Simulation summary

DFT-PBE run on cubic Laves phase Au2Na, +1.5% uniaxial strain along [110], other dimensions held finished: density of states within about 0.2 eV of the Fermi level = 0.249 states/eV per atom, energy relative to the unstrained cell = 1.515 meV/atom, uniaxial stress, positive in tension = 1.662 GPa
DFT-PBE run on In2GaAlO6 (R3) finished: mean electron mass = 0.20 electron masses
DFT-PBEsol run on ordered Hf0.25Zr0.5Ti0.25O2 (C222) finished: lattice constant a = 5.558 Å, lattice constant b = 10.39 Å, lattice constant c = 5.565 Å, density = 5.546 g/cm³, mean distance to the nearest neighbour = 2.004 Å, shortest distance from Zr to its first shell of neighbours = 2.032 Å
DFT-PBEsol run on Sn3S2Se (P2/m) finished: volume = 24 Å³ per atom
rVV10 run on CrNbS4 (P-6m2), at 4 GPa (remark: doubtful) finished: lattice constant a = 3.201 Å, lattice constant c = 11.62 Å, density = 4.400 g/cm³, mean distance to the nearest neighbour = 2.399 Å, shortest distance from Nb to its first shell of neighbours = 2.460 Å, longest distance from Nb to its first shell of neighbours = 2.460 Å
WC run on rock-salt SnSb, +3% biaxial strain in the (001) plane finished: volume = 30 Å³ per atom [observed: unstrained SnSb (Fm-3m): volume = 28.79 Å³/atom (diffraction)]
r²SCAN+rVV10 run on GaB5N5As (P3m1) finished: volume = 9 Å³ per atom
PBEsol+D3 run on Ge2Si3O10 (C2) (remark: doubtful: it includes the strain energy of another functional's geometry) finished: energy of formation = -2.2 eV per atom
DFT-PBE run on SnWO5 (Pm), +2.25% biaxial strain in the (010) plane finished: energy relative to the unstrained cell = 10.46 meV/atom, mean in-plane stress, positive in tension = 4.985 GPa
MACE-MPA-0 (machine-learned potential) run on SrPbHfTiO6 (I-4), -1% biaxial strain in the (100) plane finished: energy relative to the unstrained cell = 2.626 meV/atom, mean in-plane stress, positive in tension = -3.244 GPa
DFT-r2SCAN run on rock-salt HgTe (Fm-3m) (remark: doubtful) finished: energy relative to the wurtzite structure = 137.1 meV/atom
DFT-PBE run on TaNb2Ru9 (P4/mmm), -0.8% uniaxial strain along [110] finished: lattice constant a = 3.877 Å, lattice constant c = 11.74 Å, density = 12.01 g/cm³, mean distance to the nearest neighbour = 2.730 Å, shortest distance from Ta to its first shell of neighbours = 2.730 Å, longest distance from Ta to its first shell of neighbours = 2.756 Å
DFT-PBE run on Ba2TiSnO6 (P4/mmm), at 3 GPa finished: lattice constant a = 4.079 Å, lattice constant c = 8.120 Å, density = 6.602 g/cm³, mean distance to the nearest neighbour = 2.172 Å, shortest distance from Sn to its first shell of neighbours = 2.040 Å, longest distance from Sn to its first shell of neighbours = 2.108 Å
DFT-PBE run on Sr2TiVO6 (P4/mmm) finished: net moment = 0.1 μB per atom
MACE-MPA-0+D3(BJ) (machine-learned potential) run on ordered W0.75Mo0.25Se2 (P-6m2), -1% biaxial strain in the (0001) plane finished: volume = 20 Å³ per atom
PET-OMat-S+D3(BJ) (machine-learned potential) run on ordered Sc0.75Ga0.25N (R-3m), +2.25% uniaxial strain along [11-20] finished: energy relative to the unstrained cell = 5.158 meV/atom, uniaxial stress, positive in tension = 6.707 GPa
DFT (LDA) run on SnMoSe4 (P2/m) finished: volume = 23 Å³ per atom
MACE-MPA-0+D3(BJ) (machine-learned potential) run on monoclinic GaAlO3, -3% uniaxial strain along [010] finished: energy relative to the unstrained cell = 8.785 meV/atom, uniaxial stress, positive in tension = -9.210 GPa
GW (G₀W₀@PBEsol) run on cubic antiperovskite Na3OCl, -2% biaxial strain in the (111) plane finished: calculated band gap = 4.2 eV
MACE-MPA-0 (machine-learned potential) run on HfCoNi2Si4 (Pm) finished: volume = 13 Å³ per atom
DFT-PBEsol run on ordered Ge0.75Sn0.25 (P3m1) finished: lowest optical phonon at the zone centre (negative if imaginary) = 40.69 cm⁻¹
DFT-PBE run on ScPb2NbO6 (Pmm2), -1.5% biaxial strain in the (010) plane (remark: doubtful) finished: hole mass (harmonic mean over directions) = 0.551 m_e
DFT-PBEsol run on vacancy-ordered double perovskite Cs2SnCl6, +2.4% uniaxial strain along [001] finished: mean electron mass = 0.56 electron masses
DFT-PBEsol run on InAl2As3 (C222), +1.6% uniaxial strain along [010] finished: lattice constant a = 5.780 Å, lattice constant b = 17.70 Å, lattice constant c = 5.777 Å, density = 4.424 g/cm³, mean distance to the nearest neighbour = 2.495 Å, shortest distance from Al to its first shell of neighbours = 2.469 Å
DFT-PBEsol run on Si2CGe (P3m1), +0.5% biaxial strain in the (0001) plane finished: volume = 15 Å³ per atom
DFT-PBEsol run on MgCoO3 (Pm-3m) finished: density = 4.502 g/cm³, mean distance to the nearest neighbour = 1.973 Å, lattice constant a = 3.644 Å, mean distance from the Mg site to its 12 nearest neighbours = 2.577 Å
DFT-PBE run on EuIr2Ge2 (I4/mmm) finished: volume = 19 Å³ per atom
DFT (LDA) run on WReS4 (P-6m2), at 1 GPa finished: density of states within about 0.2 eV of the Fermi level = 0.604 states/eV per atom, largest spin moment on one atom = 0.000 μB
HSE06@PBE run on ordered W0.5Mo0.5S1.5Se0.5 (P3m1), +1% biaxial strain in the (0001) plane finished: calculated band gap = 1.2 eV
DFT-r2SCAN run on B1 YS finished: density of states within about 0.2 eV of the Fermi level = 0.445 states/eV per atom, mean Fermi velocity = 8.946 10⁵ m/s
DFT-r2SCAN run on MoReS4, 2D form finished: density of states within about 0.2 eV of the Fermi level = 0.554 states/eV per atom
DFT-PBEsol run on Zr2CoNiIn (Cmmm), +1.5% biaxial strain in the (001) plane, other dimensions held finished: mean distance to the nearest neighbour = 2.656 Å, shortest distance from Zr to its first shell of neighbours = 2.611 Å, longest distance from Zr to its first shell of neighbours = 2.742 Å